First-principles data

Compound  Space group  System  Method  Volume [Å³/atom]  measured
Cu2InGaO4  P-3m1  -  DFT (PBEsol)  12  -
Ti3Si3N8  Pm  -  DFT (PBEsol)  12  -
Mg2Cu5  I4/mmm  -1.5% biaxial strain in the (001) plane  PET-MAD-S 1.6 (machine-learned potential)  13  -
ScCdInO4  R3m  -3% biaxial strain in the (11-20) plane  DFT (PBE)  14  -
Ni2AlSb  P4mm  +1.5% biaxial strain in the (100) plane  MACE-MPA-0 (machine-learned potential)  15  -
TlGaS2  P-6m2  -  PET-OMAD-S+D3(BJ) (machine-learned potential)  23  -
Cs3AlF6  Fm-3m  -  DFT (r2SCAN)  20  volume 20.26 Å³/atom (diffraction)
Ni2AgIn  P-6m2  -  DFT (PBEsol)  16  -
LaAg  Pm-3m  -  DFT (PBE)  28  volume 26.58 Å³/atom (diffraction)
Zr2Al  I4/mcm  -1% biaxial strain in the (001) plane  DFT (PBEsol)  20  -
In2GaAs3  Imm2  -  DFT (PBE)  28  -
ordered NiPtGe0.5Si1.5  Pm  at 5 GPa  DFT (PBE)  14  -
ScBi2TiO6  R3  -1.5% biaxial strain in the (0001) plane  PET-MAD-S 1.6 (machine-learned potential)  13  -
TiCrN2  P-3m1  +1% biaxial strain in the (0001) plane  DFT (PBEsol)  9  -
Fe5Co3  C2/m  +1.2% biaxial strain in the (001) plane  MACE-MPA-0 (machine-learned potential)  12  -
matlockite (PbFCl)  -  at 1 GPa  DFT (PBEsol)  20  PbFCl (P4/nmm) at ambient pressure: volume 20.32 Å³/atom (diffraction)
TaTi3Si4  Pmmm  -  DFT (PBE)  15  -
WNbS3Te  P3m1  +2.4% biaxial strain in the (0001) plane  PBE+D3(BJ)  20  -
ordered WS1.5Se0.5  Pmm2  -1% uniaxial strain along [001]  PBE+D3(BJ)  18  -
stannite Cu2MnSnS4  I-42m  +0.75% biaxial strain in the (001) plane  PET-OMat-S (machine-learned potential)  21  -
BAlAsSb  Pmm2  -  DFT (PBE)  21  -
Ge5Si3  P3m1  -2.4% uniaxial strain along [11-20]  GFN1-xTB (tight binding)  23  -
TiGeSi  Fdd2  -0.8% biaxial strain in the (001) plane  PET-OMat-S (machine-learned potential)  15  -
ordered GaP0.625As0.375  Pm  -  PBE+D3(BJ)  22  -